Simulation summary

Q: What does PET-MAD (a learned potential that was trained on r²SCAN), at its own relaxed structure and not DFT's give for rock-salt silver(I) bromide?
A: The volume is 24.3 Å³/atom.
In experiments on it, the volume is 24.04 Å³/atom (diffraction).

Task: estimate the RPA result for titanium tin carbide MAX phase (r²SCAN-relaxed geometry).
Answer: bulk modulus 145 GPa
Measurements on Ti2SnC (P63/mmc) find a bulk modulus of 152 GPa (211 MAX phase, hexagonal, powder, 300 K, high-pressure synchrotron XRD in DAC).

Task: estimate the LAK result for cubic Ir2Lu (Fd-3m).
Answer: energy of formation -0.88 eV/atom

Q: What does r²SCAN0 give for tetragonal AGS?
A: The elastic constant C33 is 81.8 GPa, the elastic constant C44 is 27.0 GPa and the elastic constant C66 is 33.3 GPa.
Measurements on it find a C33 of 75.8 GPa (tetragonal, single crystal, 298 K), a C44 of 24.1 GPa (tetragonal, single crystal, 298 K) and a C66 of 31.4 GPa (average of published measurements).

Q: What does r²SCAN give for RbAg2SbS4 (P3221)?
A: The volume is 26.9 Å³/atom.
Measurements on it find a volume of 26.49 Å³/atom (diffraction).

Task: estimate the revPBE+D3 result for cesium bismuth bromide perovskite.
Answer: energy of formation -1.29 eV/atom

Task: estimate the AM05 result for CsDyCdSe3 (Cmcm) (remark: 4f levels left out).
Answer: calculated least direct gap 2.13 eV
In experiments on it, the band gap is 2.57 eV (single crystal, (010) face).

Task: estimate the PBE+D3 result for trigonal N6H24Sb4S3O12F12 (P3).
Answer: electronic permittivity 2.63

Q: What does r²SCAN0 give for alpha-aluminum oxide hydroxide?
A: The calculated band gap is 9.06 eV.

Task: estimate the HSE result for double perovskite NbAlCa2O6.
Answer: lattice constant a 5.353 Å, lattice constant b 5.417 Å, lattice constant c 9.287 Å and cell angle β 125.09 degrees
In experiments on NbAlCa2O6 (P21/c), a = 5.378, b = 5.416 Å (diffraction, on the paper's own axes).

Q: What does PET-OMat (a learned potential that was trained on PBE), at its own relaxed structure and not DFT's give for Na2SiO3 (Cmc21)?
A: The energy of formation is -2.35 eV/atom.
Experiment gives it a formation enthalpy of -372.06 kcal/mol (298 K, crystalline, from the elements).

Task: estimate the r²SCANh result for orthorhombic Bi3CsSe5 (Pnma).
Answer: calculated least direct gap 1.79 eV

Task: estimate the MS2 result for Ta5Ge3 (I4/mcm).
Answer: volume 16.2 Å³/atom

Q: What does OFR2 give for fcc calcium?
A: The bulk modulus is 19 GPa.
As measured, it has a bulk modulus of 18.4 GPa (0 K).

Q: What does PBE+D3 give for AlTa2C MAX phase (P63/mmc)?
A: The bulk modulus is 208 GPa.
As measured, it has a bulk modulus of 251 GPa (MAX phase).

Task: estimate the r²SCAN0 result for trigonal Ce2O3 (cerous oxide) (P-3m1).
Answer: spin moment of Ce 0.93 μB

Task: estimate the HSE result for orthorhombic Dy2S3 (dysprosium(III) sulfide) (Pnma) (r²SCAN-relaxed geometry) (remark: 4f levels left out).
Answer: calculated band gap 1.46 eV
Experiment gives it a band gap of 1.77 eV (orthorhombic).

Q: What does r²SCAN0 give for lacunar spinel V4AlS8 (F-43m)?
A: The calculated band gap is 2.72 eV.

Task: estimate the B3LYP result for LaTi2Al20 (Fd-3m).
Answer: lattice constant a 14.846 Å
As measured, it has a = 14.771 Å (298 K, diffraction).

Task: estimate the BEEF-vdW result for orthorhombic SrB4O7 (strontium tetraborate) (Pmn21).
Answer: lattice constant a 10.831 Å, lattice constant b 4.476 Å and lattice constant c 4.287 Å
When it is measured, a = 10.706, b = 4.431, c = 4.237 Å (diffraction, on the paper's own axes).

Task: estimate the r²SCAN result for B1 niobium(IV) carbide.
Answer: lattice constant a 4.482 Å
Measurements on NbC (Fm-3m) find a = 4.47 Å (fcc, 298 K).

Q: What does PBE+D3 give for C-type yttrium(III) oxide?
A: The bulk modulus is 143 GPa.
Experiment gives it a bulk modulus of 146 GPa (powder, equation of state).

Q: What does B3LYP give for CdIn2S4 (Fd-3m)?
A: The static permittivity is 13.8.
As measured, CdIn2S4 (Fd-3m) has a static permittivity of 17.

Task: estimate the vdW-DF-cx result for cubic NbN (niobium mononitride) (Fm-3m).
Answer: energy of formation -1.20 eV/atom
Measurements on NbN (phase not stated) find a formation enthalpy of -59 kcal/mol, or -1.28 eV/atom (298 K).